DFT results

crystal, symmetry, case, theory, average volume per atom [Å3/atom], experiment
hafnium ditelluride (HfTe₂), "P3̄m1, trigonal", uniaxial [0001] strain of -1.2%, PBE+D3(BJ), 28.3, -
ZrSi₃O₈, "P3, trigonal", at a pressure of 1.5 GPa, rigid-ion Morse (force field), 18.5, -
tetragonal BTO, "P4mm, tetragonal", +1.6% isotropic strain within the (100) plane, r2SCAN+D3(BJ), 13.1, "unstrained BaTiO3 (P4mm): volume = 12.81 Å³/atom (298 K, diffraction)"
tetragonal SZO, "I4/mcm, tetragonal", -, rigid-ion Morse (force field), 14.1, SrZrO3 (Pnma): volume = 13.79 Å³/atom (diffraction)
Ag3Pd3Sn2, Pm, -, PBEsol, 16.8, -
Nb₂TiZrN₄, "R3m, rhombohedral", -, PET-OMat-S (machine-learned potential), 11.0, -
hcp Rh, P63/mmc, -, PBE, 14.1, Rh (Fm-3m): volume = 13.75 Å³/atom (diffraction)
PtCoRuSi₆, "P3m1, trigonal", -, PET-MAD-S 1.6 (machine-learned potential), 14.4, -